Simulation summary

HSE06 run on SrPdCl6 (R-3) finished: computed smallest direct gap = 2.669 eV, shear modulus (Hill average) = 9.53 GPa, Young's modulus (Hill average) = 24.77 GPa, elastic constant C11 = 31.87 GPa, elastic constant C12 = 10.50 GPa, elastic constant C13 = 15.83 GPa
HSE06 run on YSc3InN5 (Imm2) finished: computed smallest direct gap = 1.789 eV, median energy of the optical transitions = 6.233 eV
LDA run on CsTaSb2O8 (C2/m) finished: computed smallest direct gap = 2.557 eV
RS-DDH run on Cs6OSe2 (P-3m1), at 0.5 GPa finished: computed smallest direct gap = 3.498 eV
HSE06 run on TlRbSn2O3 (R-3m), on the lattice of CsRbSn2O3 finished: computed smallest direct gap = 2.333 eV, median energy of the optical transitions = 4.835 eV
vdW-DF-cx run on LiNbO3-type zinc metatitanate (R3c), +3.6% uniaxial strain along [0001] finished: computed smallest direct gap = 3.086 eV [measured: unstrained ZnTiO3 (R-3): band gap 3.1 eV]
HSE06 run on CaBi2ZrO6 (P-6m2) finished: computed smallest direct gap = 1.559 eV
GW (G0W0@PBE) run on diamond cubic silicon (Fd-3m) finished: computed smallest direct gap = 3.208 eV [measured: smallest direct gap 3.4 eV (diamond, approximate)]
MS-PBEl run on C16H6Cl2N4 (P21/c), at 1.5 GPa finished: computed smallest direct gap = 1.703 eV
HSEsol run on Ga2Si2Se7 (C2/m) finished: computed smallest direct gap = 0.892 eV, hole mass (harmonic mean over directions) = 0.804 m_e
HSE06 run on 15R-silicon carbide finished: computed smallest direct gap = 4.315 eV [measured: SiC (3C, F-43m): smallest direct gap 6.0 eV (298 K)]
HSE12 run on In4GaN5 (I-4m2) finished: computed smallest direct gap = 1.108 eV [measured: Ga0.2In0.8N (alloy, P63mc): band gap 0.98 eV (film, 10 K, photoluminescence)]
r2SCAN run on ScGa2AlN4 (Pm), at 6 GPa finished: computed smallest direct gap = 3.424 eV
PBEsol run on Li4SnSiS6 (Cm) finished: computed smallest direct gap = 1.501 eV
N12-SX run on Hf2ZrS5Se (P3m1) finished: computed smallest direct gap = 1.987 eV, median energy of the optical transitions = 5.570 eV
RS-DDH run on zinc-blende boron nitride finished: computed smallest direct gap = 11.09 eV, median energy of the optical transitions = 14.65 eV [measured: BN (hexagonal (layered), P63/mmc): smallest direct gap 6.42 eV (film, 300 K, photocurrent excitation spectroscopy)]
LDA run on krypton (Kr) (Im-3m) finished: computed smallest direct gap = 6.814 eV [measured: Kr (solid, Fm-3m): band gap 11.61 eV]
B3LYP run on Mg5ZnSSe5 (R3) finished: computed smallest direct gap = 3.921 eV
MN12-SX run on Ba2Ca2Zn2AsPBi2 (Cm) finished: computed smallest direct gap = 0.867 eV
DD-r2SCANH run on C6H8N3O5Re (P-1) finished: computed smallest direct gap = 5.952 eV
HSE06 run on Fr3YLu2S6 (C2/m), at 4 GPa finished: computed smallest direct gap = 3.293 eV, hole mass (harmonic mean over directions) = 0.553 m_e
HSE06 run on lithium hexafluorogermanate (Li2GeF6) (P321) finished: computed smallest direct gap = 9.095 eV
evGW0@r2SCAN run on C10F8N2 (P21/c) finished: computed smallest direct gap = 6.028 eV
HSE06@PBE run on Hf3TeSeS4, 2D sheet finished: computed smallest direct gap = 2.286 eV
HSE06 run on Pb3HgZn3S7 (R3m), on the lattice of Cd3HgZn3S7 finished: computed smallest direct gap = 1.429 eV
LDA run on C2H8ClN5O (P-1), -3% uniaxial strain along [001] finished: computed smallest direct gap = 4.503 eV
r2SCAN0 run on CrNiF6 (R-3) finished: computed smallest direct gap = 3.856 eV, largest spin moment on one atom = 1.833 μB
PBE0 run on Mg2SnGeO6 (C2/m) finished: computed smallest direct gap = 4.997 eV
HSE06 run on alpha-tellurium dioxide (P41212) finished: computed smallest direct gap = 4.209 eV, median energy of the optical transitions = 7.908 eV [measured: smallest direct gap 3.79 eV (alpha-TeO2 (paratellurite), powder, diffuse reflectance spectroscopy)]
HSE06 run on MgAl2PbO6 (R3) finished: computed smallest direct gap = 3.131 eV, hole mass (harmonic mean over directions) = 2.742 m_e
AM05 run on R-Nb2O5 (C2/m), +2% biaxial strain in the (010) plane finished: computed smallest direct gap = 2.957 eV [measured: unstrained Nb2O5 (orthorhombic, Pbam): band gap 3.5 eV]
HSE06 run on hexagonal molybdenum disilicide, +0.8% biaxial strain in the (10-10) plane finished: computed smallest direct gap = 1.133 eV, energy relative to the unstrained cell = 2.732 meV/atom, mean in-plane stress, positive in tension = 4.280 GPa